HSE06+D3 run on Kr (space group P63/mmc), at 4 GPa finished: lattice constant a = 3.619 Å, lattice constant c = 5.908 Å, density = 4.153 g/cm³, mean distance to the nearest neighbour = 3.618 Å, shortest distance from Kr to its first shell of neighbours = 3.618 Å, longest distance from Kr to its first shell of neighbours = 3.619 Å [expt.: Kr (P63/mmc): a = 4 Å (film, 26 K); Kr (fcc, Fm-3m) at ambient pressure: density = 3000 kg/m³]
HSE06 run on monoclinic HfSn₂TiS₈ (space group C2/m) finished: calculated smallest direct gap = 1.014 eV